Simulation summary

Crystal & Symmetry & System & Functional & Remark & Result & experiment \\
\hline
CsCl-type GaRu & - & - & PBEsol & - & average DOS within approximately ±0.2 eV of the Fermi level 0.879 states/eV per atom; Fermi velocity averaged over the Fermi surface 4.879 10⁵ m/s; isotropic shear modulus μ (Hill approximation) 102.8 GPa; Young's modulus (Voigt–Reuss–Hill average) 268.6 GPa; elastic stiffness c11 334.5 GPa; elastic stiffness c12 179.2 GPa & - \\
AgAu2 & Immm & -1.5% biaxial strain in the (001) plane & TPSS & - & calculated bandgap energy 0.00 eV & - \\
TlInClBr & P4mm, tetragonal & - & SCAN & - & calculated minimum vertical band gap 2.122 eV & - \\
Zn$_6$S$_2$Se$_3$Te & Cm, monoclinic & -2.4% uniaxial strain along [010] & PBEsol & - & distance from S to its farthest first-shell neighbor 2.345 angstrom; mean lateral strain ε$_{lat}$ 0.707 % & - \\
La$_2$CoO$_4$ & I4/mmm, tetragonal & +2% biaxial strain in the (001) plane & PBEsol & - & net magnetic moment μ 0.24 μB/atom & - \\
BaNiF$_4$ & Cmc2$_1$, orthorhombic & -1.5% uniaxial strain along [100] & LAK & - & calculated bandgap energy 3.11 eV & - \\
cubic ordered Ba0.5Sr0.5HfO3 & Fm-3m & - & r2SCAN & - & calculated bandgap energy 4.20 eV & - \\
MnFePd$_3$Ni$_3$ & Pmm2, orthorhombic & - & PET-OMat-S (machine-learned potential) & without LO-TO splitting & highest phonon wavenumber at q = 0 (without LO–TO splitting) 243 1/cm & - \\
Mg$_2$Hg$_2$Se$_3$Te & Pm, monoclinic & - & PBEsol & - & calculated bandgap energy 0.16 eV & - \\
Sr$_2$TiFeO$_6$ & Fm$\bar{3}$m, cubic & on the lattice of Sr2HfFeO6 & PBEsol & - & average DOS within approximately ±0.2 eV of the Fermi level 0.384 states/eV per atom; spin polarization ratio near the Fermi energy -86.73 %; max. atomic spin moment m$_s$ 1.688 μB & - \\
NaVPO$_5$ & C2/c, monoclinic & spins alternating (001) planes & PBEsol & - & volume per atom 10.9 A^3/atom & NaVPO5 (P21/c): volume = 11.10 Å³/atom (293 K, diffraction) \\
CuCo$_2$GaO$_4$ & C2/m, monoclinic & - & LDA & - & average DOS within approximately ±0.2 eV of the Fermi level 0.308 states/eV per atom & - \\
NbMoSe$_4$ & P$\bar{6}$m2, hexagonal & -2.4% biaxial strain in the (0001) plane & GFN1-xTB (tight binding) & doubtful: it relaxed to a cell whose proportions differ from the given one's by over 8% & average DOS within approximately ±0.2 eV of the Fermi level 0.788 states/eV per atom; strain energy E$_s$ 9.101 meV atom⁻¹; average in-plane stress (σ$_{xx}$ + σ$_{yy}$)/2 (tensile > 0) -3.417 GPa & - \\
Fe$_2$PtPd & Pmm2, orthorhombic & - & PW91 & - & calculated bandgap energy 0.00 eV & - \\
Cs$_2$CdSnCl$_6$ & P4/mmm, tetragonal & on the lattice of Cs2PbSnCl6 & PBEsol & - & nearest-neighbor distance averaged over all atoms 2.923 angstrom; ⟨d⟩ from the Cd site to its 6 NNs 2.724 angstrom & - \\
InGaP2 & P3m1 & +1.5% biaxial strain in the (0001) plane & PBE & - & volume per atom 24.2 A^3/atom & - \\
Fe$_4$C & Pm$\bar{3}$m, cubic & on the lattice of Fe4N & LDA & - & bulk modulus K 285 GPa & - \\
TaNb$_2$C$_3$ & I4/mmm, tetragonal & - & SevenNet-l3i5 (machine-learned potential) & - & volume per atom 11.4 A^3/atom & - \\
WZ GaAs & - & +0.75% uniaxial strain along [0001] & MACE-MPA-0+D3(BJ) (machine-learned potential) & - & softest optical mode frequency at q = 0 (negative if unstable) 67.32 1/cm & - \\
Cd5S4Te & R3m & - & PBE & - & enthalpy of formation -0.58 eV/atom & - \\
WMoSb$_2$ & P$\bar{6}$m2, hexagonal & +1.6% biaxial strain in the (10-10) plane & r2SCAN & - & average DOS within approximately ±0.2 eV of the Fermi level 0.448 states/eV per atom; Fermi velocity averaged over the Fermi surface 5.705 10⁵ m/s & - \\
Mo$_2$Se$_3$Te & Imm2, orthorhombic & +3% biaxial strain in the (010) plane, other dimensions held & r²SCAN+rVV10 & - & reciprocal of the direction-averaged inverse hole effective mass 0.902 m₀ & - \\
TiRuBi & P$\bar{6}$2m, hexagonal & at 2 GPa & RPBE & - & average DOS within approximately ±0.2 eV of the Fermi level 0.946 states/eV per atom & - \\
Sn$_4$C$_9$Si$_3$ & P3m1, trigonal & +2.4% biaxial strain in the (0001) plane & LDA & - & average DOS within approximately ±0.4 eV of the Fermi level 0.155 states/eV per atom & - \\